* Ti8BC7 in P4332, no spin: r2SCAN calculated band gap 0.00 eV
* triclinic Co8RuGe8Te7 in P1, #1: r2SCANh calculated band gap 0.85 eV
* tetragonal ordered Cd0.5Zn0.5S in P-4m2, #115: DD-r2SCANH with spin-orbit coupling calculated band gap 3.08 eV
* orthorhombic SrSn3Se4 in Cmmm, #65: HSE06 calculated band gap 0.06 eV
* rock-salt MgO: HSE06+D3 calculated band gap 6.96 eV; vs observed: band gap 7.8 eV
* pyrochlore Nd2Zr2O7: HSE06 (remark: 4f levels left out) calculated band gap 5.12 eV
* Ba8Sr2PdAu3O16 in P-4m2: r2SCAN calculated band gap 0.28 eV
* orthorhombic Ca4Fe2O7 in Cmce, #64: r2SCAN calculated band gap 1.77 eV
* monoclinic CaSeO3 in P2_1/c, #14: HSE06 calculated band gap 5.80 eV
* FePdF6 in R-3: r2SCAN+U calculated band gap 0.49 eV
* orthorhombic Gd2ZrO5 in Cmcm, #63: HSE06 calculated band gap 5.49 eV
* HgGa4As4S in R3m: HSE06 calculated band gap 1.16 eV
* monoclinic Mg31ReC48 in Cm, #8: r2SCAN calculated band gap 0.70 eV
* monoclinic InCl3 in C2/m, #12: DD-RSH-CAM with spin-orbit coupling calculated band gap 6.95 eV
* LiHfSe2 in P-3m1: r2SCAN calculated band gap 0.00 eV
* orthorhombic Ca5In2As6 in Pbam, #55: HSE06 calculated band gap 0.93 eV
* monoclinic YbHf2Zr2N4 in C2/m, #12: r2SCAN calculated band gap 0.00 eV
* K3SbO4 in P2/c: HSE06 calculated band gap 3.72 eV
* scheelite-type NaReO4: HSE06 calculated band gap 5.05 eV
* orthorhombic CsZnAlF6 in Pnma, #62: HSE06 calculated band gap 7.62 eV
* trigonal PrAlTeO6 in P-31c, #163: HSE06 (remark: 4f levels left out) calculated band gap 5.59 eV
* tetragonal LaCo2As2 in I4/mmm, #139: r2SCAN calculated band gap 0.00 eV
* monoclinic La5Ga2 in C2/c, #15, spin polarization neglected: r2SCAN calculated band gap 0.00 eV
* orthorhombic KSrVO4 in P2_12_12_1, #19, spin polarization neglected: r2SCAN calculated band gap 4.27 eV
* hexagonal KInS2 in P6_3/mmc, #194: HSE06 calculated band gap 2.95 eV
* tetragonal AgZn2BO4 in I-42m, #121: DD-RSH-CAM with spin-orbit coupling calculated band gap 3.33 eV
* tetragonal ordered Hf0.5Ti0.5N in P4/mmm, #123: HSE06 calculated band gap 0.00 eV
* trigonal WSeS in P-3m1, #164: HSE06 calculated band gap 1.39 eV; vs observed: WSeS (P3m1): optical gap 1.84 eV (film, 1 layer, photoluminescence band centre)
* cubic Au2S in Pn-3m, #224: DD-r2SCANH with spin-orbit coupling calculated band gap 2.77 eV
* Cs2NaYBr6 in I4/m: r2SCAN+rVV10 calculated band gap 4.73 eV
* hexagonal ScGaO3 in P6_3cm, #185: DD-RSH-CAM with spin-orbit coupling calculated band gap 6.21 eV
* trigonal ScMgB in P-3m1, #164: r2SCAN calculated band gap 0.00 eV